Computed values

With PBE+D3, we obtain for cubic perovskite BaO3Sn a calculated widest gap near the Fermi level of 0.397 eV and a calculated gap between filled and empty levels of 0.397 eV. Experiment gives it a band gap of 3.1 eV (perovskite). With DFT-LDA, we obtain for a neutral Si-on-Ru antisite in lanthanum ruthenium silicide LaRu2Si2 in I4/mmm (25-atom supercell, elemental reference states) (remark: doubtful: it includes the strain energy of another functional's geometry) a formation energy of 1.79 eV. With PET-MAD-S 1.6 (machine-learned potential), we obtain for a neutral vacant Hf site (site 2 of 4) in C3Hf8N5 in P-1 (32-atom supercell, elemental reference states) a formation energy of 4.49 eV. With PET-OMat-S (machine-learned potential), we obtain for the (110) surface of B2 CoHf (11.2 Å slab) a surface energy of 1.52 J/m². Calculations on the (11-20) surface of trigonal BaSi2 in P-3m1 (8.2 Å film) with DFT (PBEsol) yield a density of states within about 0.2 eV of the Fermi level of 0.383 states/eV per atom. With DFT-LDA, we obtain for the magnesium cadmium zinc selenide Mg3Cd2ZnSe6 in Cm a formation energy of -0.88 eV per atom. With DFT (PBE), we obtain for a substitutional Ta impurity at the Hf site in HfSSe in P3m1 (1 in every 9 substituted) (remark: doubtful) a net spin moment of the cell of 0.478 μB and a largest spin moment on one atom of 0.225 μB. Calculations on L12 Ni3Pt in Pm-3m with DFT (PBE) yield a formation energy of -0.08 eV per atom. Calculations on a thin film exposing the (100) face of C2N3Rb (thickness ≈ 9 Å, As substituted for the outermost N) with PBE0@PBE yield a calculated band gap of 3.89 eV. Calculations on a neutral vacant Ir site (site 2 of 2) in tungsten ruthenium iridium oxide WRuIr2O8 in Pmmm (24-atom supercell, elemental reference states) with DFT (PBE) yield a formation energy of 0.80 eV. With WC, we obtain for the (111) surface of L12 TiZn3 (8.9 Å slab) a calculated band gap of 0.00 eV. With HSE06@PBE, we obtain for the (100) surface of tetragonal O2Zr (3.6 Å slab) a calculated band gap of 5.42 eV. When bulk O2Zr (tetragonal, P42/nmc) is measured, the band gap is 5.8 eV. Calculations on the (11-20) surface of AsINi2 in P-6m2 (5.6 Å slab) with DFT (PBE) yield a mean distance to the nearest neighbour of 2.383 Å, a distance between the film's outermost nuclei of 4.820 Å and a shortest distance between two atoms of 2.302 Å. With DFT-LDA, we obtain for a neutral Se-on-Pb antisite (next to 1 S and 5 Se) in ordered PbS0.5Se0.5 in P4/nmm (32-atom supercell, elemental reference states) (remark: doubtful: it includes the strain energy of another functional's geometry) a formation energy of 2.44 eV. Calculations on rutile O2Sn in P42/mnm with PW91 yield a volume of 13.0 Å³ per atom. Measurements on O2Sn (P42/mnm) find a volume of 11.92 Å³/atom (diffraction). Calculations on the (110) surface of yttrium scandium nitride YScN2 in P4/mmm (4.7 Å slab) with WC yield a calculated smallest direct gap of 0.350 eV. Calculations on AsCa2Cl in P3m1 with DFT (PBEsol) yield a lattice constant a of 4.313 Å and a lattice constant c of 7.229 Å. Calculations on the (100) surface of ordered TiGe0.5Si1.5 in C2 (6.4 Å slab) with vdW-DF-C09 (remark: doubtful: it includes the strain energy of another functional's geometry) yield a surface energy of 2.15 J/m². Calculations on the (11-20) surface of ordered In0.5Al0.5YN2 in P3m1 (9.0 Å slab) with DFT (PBEsol) yield a mean distance to the nearest neighbour of 2.039 Å, a distance between the film's outermost nuclei of 7.510 Å and a shortest distance between two atoms of 1.803 Å. Calculations on the (010) surface of SrCaCd4Sb4 in C2/m (4.7 Å film) with DFT (PBEsol) yield an ionization energy of 4.57 eV. With PET-OMAD-S (machine-learned potential), we obtain for TiHfCN in P4mm an elastic constant C44 of 145.7 GPa and a Poisson's ratio (Hill average) of 0.213. Experimentally, TiHfCN (alloy, Fm-3m) has a Poisson's ratio of 0.21 (sound velocity). Calculations on Sr6N2BiSb in Fm-3m with r2SCAN meta-GGA yield a volume of 28.3 Å³ per atom. With PBE+D3(BJ), we obtain for BiI2SbSe2 in P21/m a formation energy of -0.53 eV per atom. With PET-MAD-S 1.6 (machine-learned potential), we obtain for a neutral Cd interstitial in ordered Cd0.5Hg0.5S0.5Se0.5 in R3m (28-atom supercell, elemental reference states) a formation energy of 1.19 eV.